DFT results

Formula  Symmetry  experiment  Theory  Result
2H-MoSe2  P63/mmc  smallest direct gap = 1.47 eV (single crystal, optical absorption)  HSE06  calculated Eg^dir 1.78 eV
(HF)3(NF3)  P1  -  HSE06  calculated Eg^dir 9.33 eV
tetragonal Cd1 Cu4 I4 Se1  I-4m2  -  HSE06+D3  calculated Eg^dir 1.74 eV; theoretical density 6.07 g/cm3; energy above the lowest-energy combination of other phases 36 meV atom⁻¹
hexagonal Mo2 Te6 W1  P-6m2  -  HSE06  calculated Eg^dir 1.30 eV
tetragonal Cu1 K1 O1  I4/mmm  -  HSE06  calculated Eg^dir 2.92 eV
triclinic ordered RbI3Br0.5Cl0.5  P1  -  HSE06  calculated Eg^dir 2.64 eV
HgSbO3  P-31m  -  HSE06  calculated Eg^dir 2.13 eV
tetragonal B1 H4 K1  P-4m2  -  r2SCAN  calculated Eg^dir 5.93 eV
rhombohedral B1 Cl2 K1 O3 Zn2  R32  -  HSE06  calculated Eg^dir 5.97 eV
triclinic F12 Hg5 Sn2  P-1  -  HSE06  calculated Eg^dir 2.77 eV
tetragonal Ge1 S2  P4_2/nmc  -  HSE06  calculated Eg^dir 2.46 eV
triclinic B1 Mo2 O12 Sb3  P1  -  HSE06  calculated Eg^dir 3.16 eV
cubic K1 Li3 S4 Ti1  P-43m  -  r²SCAN+rVV10  calculated Eg^dir 3.31 eV
trigonal Ge2 H1 Na1 O1  P-3m1  -  HSE06  calculated Eg^dir 1.24 eV
trigonal Sb2 Te3  P-3m1  -  HSE06  calculated Eg^dir 0.48 eV
monoclinic Ca1 In2 O4  Cm  Ca1 In2 O4 (orthorhombic, Pnma): band gap = 3.88 eV (powder, diffuse reflectance)  HSE06  calculated Eg^dir 3.03 eV; theoretical density 5.74 g/cm3; energy above the lowest-energy combination of other phases 108 meV atom⁻¹
BiSiTe3  R-3  band gap = 0.25 eV (infrared absorption edge)  HSE06  calculated Eg^dir 1.29 eV
orthorhombic Li1 Lu1 O2  Pnma  -  HSE06  calculated Eg^dir 6.12 eV
rhombohedral F8 I2 Pb5  R3m  -  HSE06  calculated Eg^dir 4.27 eV
monoclinic Br1 I2 Lu1  C2/m  -  HSE06  calculated Eg^dir 3.91 eV
α-NaSbS2  -  NaSbS2 (alloy, Fm-3m): smallest direct gap = 2.0 eV (film, optical absorption)  HSE06  calculated Eg^dir 1.44 eV
RbLiPdAs2  Cmcm  -  r2SCAN  calculated Eg^dir 0.83 eV
trigonal Ca1 Li2 S2  P-3m1  -  HSE06  calculated Eg^dir 5.21 eV
orthorhombic Pb1 S2 Sn1  Pmn2_1  -  HSE06  calculated Eg^dir 0.10 eV